Calculated properties

compound; symmetry; case; functional; remark; result; observed
MgGa2SiAs4; I-42m; -; r2SCAN+rVV10; -; "shear modulus μ 39 GPa; modulus of elasticity in tension 99 GPa"; -
Li2GeO3; C2/c; neutral Ge vacancy, Ge-rich; r²SCAN; -; defect formation energy 10.23 eV; -
LiAl2O2N; Cmc21; -; r2SCAN+rVV10; -; V/N 10.1 Å^3/atom; -
ScWN; P4/nmm; -; r²SCAN; -; E_f -1.28 eV atom⁻¹; -
Cd4(SH)S3Cl; P2_1/m; -; HSE06+D3; -; "theoretical smallest valence-to-conduction band separation at the same k-point 2.64 eV; theoretical energy gap including spin-orbit interaction 2.63 eV; theoretical density 4.38 g/cm^3; energy above the convex hull of competing phases 28 meV atom⁻¹"; -
MgHf3Zn2Al18; Pmmm; -; r²SCAN; -; "shear modulus μ 62 GPa; modulus of elasticity in tension 155 GPa"; -
fergusonite SmNbO4; -; -; r²SCAN; -; compression modulus 140 GPa; -
Al16Sb19; R3; (10-11) surface; r2SCAN+rVV10; perhaps lowered by a distortion; surface energy γ 0.82 J/m2; -
CuPt-ordered GaAlAs2; R3m; -; HSE06+D3; -; "theoretical smallest valence-to-conduction band separation at the same k-point 1.93 eV; theoretical energy gap including spin-orbit interaction 1.82 eV; theoretical density 4.63 g/cm^3; energy above the convex hull of competing phases 4 meV atom⁻¹"; -
Cu6Al5IrTe12; I-4; -; r2SCAN+rVV10; -; E_f -0.28 eV atom⁻¹; -
CuAl2SbTe2; I-4m2; (001) surface; r2SCAN+rVV10; -; valence band maximum below the vacuum level 4.87 eV; -
Ti33Ge2Si13; F222; -; r²SCAN; -; "highest magnetic moment on any atom 0.35 Bohr magnetons; saturation magnetisation μ_0M_s 0.00 T; absolute value of the spin polarization at EF 1 %"; -
Magnéli phase Ti6O11; P-1; -; r2SCAN+U; -; V/N 10.7 Å^3/atom; volume = 10.52 Å³/atom (diffraction)
PbS; Cmcm; -; HSE06+D3; -; V/N 24.6 Å^3/atom; PbS (Fm-3m): volume = 25.86 Å³/atom (120 K, diffraction)
EuTiW17S35; P3m1; -; r2SCAN+rVV10; -; V/N 18.3 Å^3/atom; -
K3Ba2TaO6; C2/m; -; HSE06; -; theoretical band gap Eg 4.50 eV; -
Sm4Re3Al5; C222_1; (310) surface; r²SCAN; -; work function 3.62 eV; -
LiAlO2; Pmmn; -; r²SCAN; -; E_f -2.94 eV atom⁻¹; LiAlO2 (P41212): formation enthalpy = -1190 kJ/mol, or -3.08 eV/atom (298 K, Kubaschewski's thermochemical tables)
Ca2BeAs2; Ibam; -; r2SCAN+rVV10; -; E_f -1.14 eV atom⁻¹; -
ScZnPO; R-3m; -; r²SCAN; -; V/N 14.7 Å^3/atom; -
LaZn3N3; P63/mmc; -; r²SCAN; -; theoretical band gap Eg 1.08 eV; -
Pb2(BF4)F3; R-3m; -; r2SCAN+rVV10; -; "shear modulus μ 12 GPa; modulus of elasticity in tension 30 GPa"; -
ZnAl4; R-3m; (01-12) surface; r²SCAN; -; work function 4.15 eV; -
Re2O7; R-3; (21-34) surface; r²SCAN; -; surface energy γ 0.09 J/m2; -